Computed values

| formula | space group | case | method | remark | result | measured |
|---|---|---|---|---|---|---|
| In₃PAs₂ | I4̄m2 | - | PBE | - | formation energy -0.23 eV per atom | - |
| Pb₂ZrSnO₆ | R3m | -2.25% [0001] uniaxial strain | PBE | - | energy relative to the unstrained cell 3.870 meV/atom; uniaxial stress, positive in tension -3.523 GPa | - |
| CuGaW2O8 | C2/c | -1% biaxial strain in the (100) plane | r2SCAN | - | calculated band gap 0.88 eV | - |
| PbSi₇C₈ | P3m1 | under 10 GPa pressure | HSE06 | doubtful: the step to a band edge, which was taken from another method's bands, may not hold here | calculated band gap 0.78 eV | - |
| Fe₂Co₃Pt₃ | P4̄m2 | +2.4% [001] uniaxial strain | PBE | - | volume 13.2 Å³ per atom | - |
| β-beryllia | - | +2% biaxial strain parallel to (001) | PBE | - | energy relative to the unstrained cell 7.176 meV/atom; mean in-plane stress, positive in tension 7.776 GPa | - |
| ZrNbN2 | P4/mmm | +1.5% uniaxial strain along [100] | PBEsol | - | volume 11.3 Å³ per atom | - |
| Ba₂SrMn₂O₆ | I4/mmm | - | r2SCAN | - | largest spin moment on one atom 3.690 μB | - |
| NbWMo₂Se₈ | P6̄m2 | +1.5% [11̄00] uniaxial strain | rev-vdW-DF2 | - | density of states within about 0.4 eV of the Fermi level 0.244 states/eV per atom | - |
| stishovite (SiO2) | P42/mnm | - | HSE06@PBE | - | calculated band gap 7.51 eV | optical gap = 8.75 eV (single crystal, 290 K, optical absorption threshold) |
| TlInI2 | P4/mmm | - | RPBE | - | hole mass (harmonic mean over directions) 0.858 m_e | - |
| dhcp aluminum | - | - | PBEsol | - | density of states within about 0.2 eV of the Fermi level 0.397 states/eV per atom; mean Fermi velocity 13.06 10⁵ m/s | - |
| CdHg₂Zn₂S₅ | Imm2 | +1.5% biaxial strain parallel to (010) | r2SCAN | - | longest distance from Hg to its first shell of neighbours 2.574 Å; strain normal to the (010) plane -1.317 % | - |
| titanium orthosilicate (TiSiO₄) | P3̄m1 | - | PBE | - | hole mass (harmonic mean over directions) 1.165 m_e | - |
| SnSi₅ | Imm2 | fixed GeSi₅ cell | PBEsol | doubtful: the gap is so narrow that the bands may be crossed or inverted | calculated band gap 0.06 eV | - |
| CdCuZnTe₃ | Imm2 | -0.5% [010] uniaxial strain | PET-MAD-S 1.6 (machine-learned potential) | - | energy relative to the unstrained cell 0.090 meV/atom; uniaxial stress, positive in tension -0.195 GPa | - |
| ZrMo₅N₆ | C2/m | +3% biaxial strain parallel to (010) | PBEsol | - | lattice constant a 15.31 Å; lattice constant b 2.820 Å; lattice constant c 5.862 Å; density 8.593 g/cm³; mean distance to the nearest neighbour 2.175 Å; shortest distance from Zr to its first shell of neighbours 2.273 Å | - |
| ZnHfO₃ | R3c | - | PBE | - | lowest optical phonon at the zone centre (negative if imaginary) 62.97 cm⁻¹ | - |
| Y₂Sc₅N₇ | R3̄m | +3% biaxial strain parallel to (0001) | LDA | - | density of states within about 0.4 eV of the Fermi level 0.047 states/eV per atom; mean in-plane stress, positive in tension 12.55 GPa | - |
| WMoSe2Te2 | P3m1 | - | PBE+D3(BJ) | - | formation energy -0.37 eV per atom | - |
| LuCr₆Ge₆ | P6/mmm | - | PBE | - | largest spin moment on one atom 0.000 μB | - |
| B2 MnAu | Pm-3m | +3% biaxial strain in the (111) plane, other dimensions held | PBE | - | calculated band gap 0.00 eV | unstrained MnAu (phase not stated): band gap = 0 eV (metallic, no gap) |
| SnSi₅C₆ | P3m1 | - | PET-OMat-S (machine-learned potential) | - | lowest optical phonon at the zone centre (negative if imaginary) 96.97 cm⁻¹ | - |
| alpha-gallium(III) oxide | - | - | HSE06@PBE | - | calculated band gap 3.98 eV | band gap = 5.1 eV (α, corundum) |